{"compound": "InAl2N3", "space_group": "P-3m1", "system": "+0.8% uniaxial strain along [11-20]", "method": "optB88-vdW", "V/N [Å³ per atom]": 9.9}
{"compound": "AgZnCl3", "space_group": "Cmc21", "method": "PET-MAD-S 1.6+D3(BJ) (machine-learned potential)", "V/N [Å³ per atom]": 23.8}
{"compound": "Rb4H4TeSSe2", "space_group": "Cm, monoclinic", "method": "r²SCAN", "V/N [Å³ per atom]": 30.2}
{"compound": "NbPd2Al", "space_group": "P4/mmm, tetragonal", "method": "LDA", "V/N [Å³ per atom]": 14.5}
{"compound": "Ni2Sn", "space_group": "Pmmn, orthorhombic", "method": "r²SCAN", "V/N [Å³ per atom]": 14.1}
{"compound": "SrPdGe3", "space_group": "I4mm, tetragonal", "system": "at 5 GPa", "method": "r²SCAN", "V/N [Å³ per atom]": 19.6}
{"compound": "Ga2SeTe2", "space_group": "Imm2", "system": "+1% biaxial strain in the (001) plane", "method": "MACE-MPA-0 (machine-learned potential)", "V/N [Å³ per atom]": 31.0}
{"compound": "K2AuBr3Cl", "space_group": "Amm2", "method": "HSEsol", "V/N [Å³ per atom]": 32.0}
{"compound": "β-PdCu", "method": "HSE", "V/N [Å³ per atom]": 13.5, "experiment": "volume = 13.34 Å³/atom (diffraction)"}
{"compound": "AlSi", "space_group": "P21/m", "method": "r2SCAN+D3(BJ)", "V/N [Å³ per atom]": 16.0}
{"compound": "sinoite (disilicon dinitride oxide)", "system": "-4.5% biaxial strain in the (010) plane", "method": "GGA-PBEsol", "V/N [Å³ per atom]": 11.1, "experiment": "unstrained Si2N2O (Cmc21): volume = 11.70 Å³/atom (diffraction)"}
{"compound": "CaPd2AsP3", "space_group": "Imm2", "system": "-1.2% biaxial strain in the (001) plane", "method": "PET-OMat-S (machine-learned potential)", "V/N [Å³ per atom]": 20.0}
{"compound": "Ga4B2As3Sb3", "space_group": "P3m1, trigonal", "method": "PBEsol+D3(BJ)", "V/N [Å³ per atom]": 21.8}
{"compound": "gamma-gallium selenide", "method": "LDA", "V/N [Å³ per atom]": 23.4, "experiment": "GaSe (P63/mmc): volume = 24.13 Å³/atom (diffraction)"}
{"compound": "LiSiNO", "space_group": "R3m, rhombohedral", "method": "PET-OMat-S (machine-learned potential)", "V/N [Å³ per atom]": 9.7}
{"compound": "SnSi2O6", "space_group": "Ima2", "method": "GGA-PBEsol", "V/N [Å³ per atom]": 15.1}
{"compound": "Ca3Nb2O8", "space_group": "C2/m, monoclinic", "method": "PET-OMat-S+D3(BJ) (machine-learned potential)", "V/N [Å³ per atom]": 14.7}
{"compound": "La2NiCu3", "space_group": "Pmm2", "method": "HSE", "V/N [Å³ per atom]": 20.6}
{"compound": "ZrCuIn", "space_group": "P63mc", "method": "r²SCAN", "V/N [Å³ per atom]": 19.0}
{"compound": "Lu2C3N6", "space_group": "C2/m, monoclinic", "method": "GGA-PBEsol", "V/N [Å³ per atom]": 11.9, "experiment": "Lu2C3N6 (R32): volume = 15.16 Å³/atom (293 K, diffraction)"}
{"compound": "TiRh2", "space_group": "Cmmm, orthorhombic", "system": "-0.5% biaxial strain in the (001) plane", "method": "HSE", "V/N [Å³ per atom]": 14.0}
{"compound": "TaSi4GeC4", "space_group": "Cm, monoclinic", "method": "GGA-PBEsol", "V/N [Å³ per atom]": 12.5}
{"compound": "Al4N3P", "space_group": "Pm, monoclinic", "system": "+1.5% biaxial strain in the (001) plane", "method": "r²SCAN", "V/N [Å³ per atom]": 12.7}
{"compound": "ZrIr7", "space_group": "Fm-3m, cubic", "method": "r²SCAN", "V/N [Å³ per atom]": 14.8}